compound, symmetry, functional, remark, E_form [eV/atom], experimental value
Zr4Ti4N5, P-4m2, r2SCAN, -, -1.51, -
tetragonal HfTiCN, "P4/mmm, No. 123", PBEsol, doubtful: it includes the strain energy of another functional's geometry, -1.61, -
rhombohedral WHfLiNaO6, "R3, No. 146", revPBE, doubtful: it includes the strain energy of another functional's geometry, -2.38, -
trigonal Ga2InAs2Sb, "P3m1, No. 156", LDA, doubtful: it includes the strain energy of another functional's geometry, -0.15, -
tetragonal ZrSiSe, "P4/nmm, No. 129", r2SCAN, -, -1.21, -
monoclinic Cd2AsP3, "C2, No. 5", PET-OMAD-S (machine-learned potential), -, -0.08, -
trigonal TaHf2C3, "P-3m1, No. 164", PBEsol, -, -0.95, -
Bi2InSbTe4Se2, Cm, PET-OMat-S+D3(BJ) (machine-learned potential), -, -0.26, -
trigonal TiAsI, "P3m1, No. 156", LDA, -, -0.78, -
kesterite-type SnZnCu2S4, -, BLYP, doubtful: it includes the strain energy of another functional's geometry, -0.43, "formation enthalpy -468 kJ/mol (at 298 K, by reaction calorimetry from simple sulphides)"
rhombohedral MoSi7C8, "R3m, No. 160", PBE, -, -0.13, -
HfSnGe2O8, P2/m, MACE-MPA-0 (machine-learned potential), -, -2.22, -